TiSi (Cmmm) by r2SCAN+rVV10 -> D(E) averaged from about 0.2 eV below to about 0.2 eV above EF 0.540 states/eV per atom, average Fermi velocity 4.818 10⁵ m/s
BaPbTi2O6 (Imm2, No. 44) by revPBE -> formation enthalpy -2.68 eV/atom
WSi2C3 (P3m1, No. 156), As_C (site 4 of 6), 1 out of 24 by PET-MAD-S 1.6 (machine-learned potential) -> substitution energy 2.90 eV
ordered Sr0.25Ca0.75F2 (Pm-3m, No. 221), O_F, 6.25% O doping by HSE06@PBE -> computed widest gap in the density of states around EF 4.235 eV, computed HOMO-LUMO energy gap ΔEHL 3.482 eV, total spin magnetic moment of the cell 1 μB, maximum local spin moment 0.494 μB
corundum-type Ga2O3(0001) surface, 9.0 Å thick by DFT-PBEsol -> ionization energy 6.94 eV
Ir2ZnSi2 (P-3m1), (0001) surface, 11.0 Å film by DFT-PBE -> D(E) averaged from about 0.2 eV below to about 0.2 eV above EF 0.304 states/eV per atom
CsPbBr3 (I4/mcm), (100) surface, 16.6 Å film by PET-OMat-S (machine-learned potential) -> surface energy 0.09 J/m2
Ti4NbRu5(101) surface (P4/m, No. 83), 5.6 Å thick by DFT (LDA) -> D(E) averaged from about 0.2 eV below to about 0.2 eV above EF 0.875 states/eV per atom
cotunnite-type SrH2(001) surface, 10.8 Å thick by HSE06@PBE -> ionization energy 5.05 eV
GaAlO3, slab cut parallel to the (100) plane, approximately 12 Å thick, indexed in the ordered unit cell, with In on the outermost Al sites by HSE06@PBE -> conduction band minimum below the vacuum level 3.99 eV
MgPt2Al (P2_1, No. 4) by PET-OMat-S (machine-learned potential) -> G_Hill 47.18 GPa, VRH Young's modulus 127.6 GPa, isotropic Poisson ratio (VRH) 0.353, polycrystalline P-wave velocity 4.192 km/s, transverse acoustic velocity vT in polycrystalline form 2.000 km/s, θD^el 268.4 K
Ag2CdTiO4 (P-3m1, No. 164), Ga_Ti, 1 out of 4 by DFT-PBE (remark: doubtful: it includes the strain energy of another functional's geometry) -> substitution energy 2.85 eV
LiGeTaO5 (Pnma, No. 62) by DFT-PBE -> cell volume per atom 12.6 Å^3/atom; vs experimental value: LiGeTaO5 (C2/c): volume 12.53 Å³/atom (293 K, diffraction)
3R-WS2, two-dimensional crystal, 3-layer slab by revTPSS -> directionally averaged hole effective mass (harmonic mean) 0.767 mₑ
HfTiTe3Se, two-dimensional crystal by AM05 (remark: doubtful: it includes the strain energy of another functional's geometry) -> E_mix (reference: HfTiSe4 and HfTiTe4 sheets of the same type) 3.232 meV atom⁻¹
Sn2SiHfO8 (Pmmm, No. 47) by DFT-PBEsol (remark: doubtful: the cell and its end members may not have kept one structure) -> mixing enthalpy with respect to Pmmm Sn3HfO8 and Pmmm Si3HfO8 84.39 meV atom⁻¹
ordered Sc0.75Al0.25N(010) surface (P2_1/m, No. 11), 7.7 Å thick by DFT-PBEsol -> mean nearest-neighbour distance 2.043 angstrom, film thickness (nucleus to nucleus) 6.218 angstrom, minimum distance between any two atoms 1.880 angstrom
NbSSe (P-6m2, No. 187), Bi_Nb (next to 6 S), 1 out of 8 by GFN1-xTB (tight binding) (remark: doubtful: it relaxed to a cell whose proportions differ from the given one's by over 8%) -> D(E) averaged from about 0.4 eV below to about 0.4 eV above EF 0.899 states/eV per atom
ordered Ge0.25Si0.75O2 (C2/m, No. 12), Ag_Si (site 2 of 2), 1 out of 9 by DFT-PBE -> unit-cell parameter a 8.770 angstrom, b 5.575 angstrom, lattice constant c 4.362 angstrom, avg. dopant–NN distance (6 neighbors) 2.018 angstrom, atomic volume change ΔΩ/Ω0 4.230 %
half-Heusler TiNiSi by PET-OMat-S (machine-learned potential) -> G_Hill 90.04 GPa, VRH Young's modulus 222.2 GPa, elastic stiffness c11 256.4 GPa, elastic stiffness c12 80.34 GPa, elastic stiffness c44 91.41 GPa, isotropic Poisson ratio (VRH) 0.234
CuGaSSe (P3m1, No. 156) by PW91 -> D(E) averaged from about 0.4 eV below to about 0.4 eV above EF 0.250 states/eV per atom
ordered Hg0.4Zn0.6S, slab cut parallel to the (11-20) plane, approximately 8 Å thick, indexed in the ordered unit cell, with Te on the outermost S sites by DFT (LDA) -> computed band gap 1.52 eV
MgCdZn4O6(010) surface (Cm, No. 8), 15.1 Å thick by vdW-DF-cx -> ionization energy 6.35 eV
GeSi2N4 (Cc, No. 9), Ge_Si^{0} (site 2 of 2), 28-atom supercell by DFT-PBEsol -> mean outward displacement of first-shell atoms from the defect site 0.090 angstrom, largest atomic shift in the host crystal 0.095 angstrom